First-principles data

HSEsol gives rhombohedral Al₂BiTiO₆ (R3, no. 146) (with the lattice vectors of TiBiFe₂O₆) a largest local spin magnetic moment μ_spin of 0.905 Bohr magnetons.
r2SCAN gives Pt2Mo-type Ni₂V (Immm, no. 71) (+2% [100] uniaxial strain) a lattice parameter along the a axis of 2.553 Å, a b of 3.471 Å, a unit cell dimension c of 7.560 Å, a volumetric mass density of 8.345 g/cc, a mean nearest-neighbour distance of 2.493 Å and a shortest Ni–neighbor distance in the first coordination shell of 2.489 Å. As measured, Ni2V (Immm) has a = 2.559, b = 3.549, c = 7.641 Å (diffraction, on the paper's own axes).
SevenNet-l3i5 (machine-learned potential) gives rhombohedral AlBi₂ScO₆ (R3, no. 146) (remark: without LO-TO splitting) a top zone-centre optical mode of 578 cm^-1.
HSE06@PBE predicts that rhombohedral GaLiSTe (R3m, no. 160) has a theoretical minimum direct energy gap of 2.401 eV.
PBE gives tetragonal Ti₂PbSrO₆ (P4/mmm, no. 123) (-2% [001] uniaxial strain) a mean strain normal to the load axis of 0.558 %.
GLLB-SC predicts that monoclinic ordered Sn₀.₂Ge₀.₁Si₀.₇ (Cm, no. 8) has an orientationally averaged effective hole mass (harmonic average) of 0.176 m0.
Stillinger-Weber (force field) gives wurtzite cadmium telluride (P6₃mc, no. 186) a Voigt–Reuss–Hill shear modulus of 19.94 GPa, a Young's modulus E in the Hill approximation of 51.75 GPa, an elastic constant C11 of 70.51 GPa, an elastic constant C12 of 30.30 GPa, an elastic constant C13 of 26.89 GPa and an elastic constant C33 of 74.06 GPa. Experimentally, CdTe (F-43m) has a shear modulus of 14.2 GPa and a Young's modulus of 36.5 GPa (polycrystal, 298 K, hot-pressed Irtran).
PBE predicts that hexagonal VWS₂Se₂ (P6̄m2, no. 187) has a N(E) within ~0.2 eV of EF of 0.185 states/eV per atom, a spin polarisation near the Fermi level of -10.80 % and a largest local spin magnetic moment μ_spin of 1.153 Bohr magnetons.
PBE predicts that rhombohedral Sc₃GaO₆ (R3̄, no. 148) has a volumetric mass density of 4.175 g/cc, a mean nearest-neighbour distance of 2.049 Å, a lattice parameter along the a axis of 5.296 Å, a unit cell dimension c of 14.77 Å and an average distance from the Sc site to its 6 nearest neighbors of 2.144 Å.
PBEsol gives orthorhombic ZrGeO₄ (zirconium germanate) (Cmmm, no. 65) a volume of 11.1 Å^3/atom. Experimentally, ZrGeO4 (I41/a) has a volume of 10.41 Å³/atom (diffraction).
PBE predicts that orthorhombic Zn₄PTe₂Br (Pmm2, no. 25) has an orientationally averaged effective hole mass (harmonic average) of 0.354 m0.
PET-OMat-S (machine-learned potential) gives NbSi3C4 (P3m1) an enthalpy of formation of -0.04 eV atom⁻¹.
RPBE gives monoclinic PtTaSe₄ (P2/m, no. 10) a N(E) within ~0.2 eV of EF of 0.540 states/eV per atom.
MACE-MPA-0 (machine-learned potential) predicts that rhombohedral TiTaB₂ (R3̄m, no. 166) has a Voigt–Reuss–Hill shear modulus of 136.2 GPa, a Young's modulus E in the Hill approximation of 343.0 GPa, an elastic constant C11 of 408.6 GPa, an elastic constant C12 of 128.6 GPa, an elastic constant C13 of 174.7 GPa and an elastic constant C33 of 365.1 GPa.
PET-OMat-S+D3(BJ) (machine-learned potential) gives trigonal ordered GaTe₀.₂₅Se₀.₂₅S₀.₅ (P3m1, no. 156) a Voigt–Reuss–Hill shear modulus of 17.93 GPa, a Young's modulus E in the Hill approximation of 45.01 GPa, an elastic constant C11 of 87.37 GPa, an elastic constant C12 of 22.66 GPa, an elastic constant C13 of 10.89 GPa and an elastic constant C33 of 38.12 GPa.
PBEsol predicts that tetragonal Ta₅Ge₃ (I4/mcm, no. 140) ((001) biaxial strain, ε = +1%) has a N(E) within ~0.4 eV of EF of 0.387 states/eV per atom.
LDA predicts that hexagonal SnCu₂Ag (P6̄m2, no. 187) has a volume of 16.8 Å^3/atom.
PBE+D3(BJ) predicts that monoclinic ZrI₄ (zirconium tetraiodide) (C2/c, no. 15) ((001) biaxial strain, ε = -2.25%) has a volume of 37.9 Å^3/atom.
PBEsol gives orthorhombic ordered Hf₀.₂₅Zr₀.₇₅Se₂ (Amm2, no. 38) a theoretical minimum direct energy gap of 0.357 eV.
PBEsol predicts that cubic PbTiBa₂O₆ (Fm3̄m, no. 225) ((001) biaxial strain, ε = -2.4%) has a volume of 13.6 Å^3/atom.
HSE06 gives orthorhombic ordered Sn₀.₅Si₀.₅O₂ (Cmmm, no. 65) ((001) biaxial strain, ε = +0.8%) a theoretical VBM–CBM gap of 3.60 eV.
r2SCAN predicts that orthorhombic ordered TiPtGe₀.₅Si₀.₅ (Pmn2₁, no. 31) (+1% [010] uniaxial strain) has an E_strain of 0.811 meV/atom and a uniaxial normal stress (compression negative) of 1.867 GPa.
GFN1-xTB (tight binding) gives a two-dimensional (2D) nanosheet of PtZrS₂Se₂ (biaxially strained in plane by +0.8%) (remark: doubtful) a conduction-band effective mass of 0.69 m0.
PBE gives monoclinic TiRuPt₂Si₄ (Pm, no. 6) (at a pressure of 12 GPa) a volume of 14.0 Å^3/atom.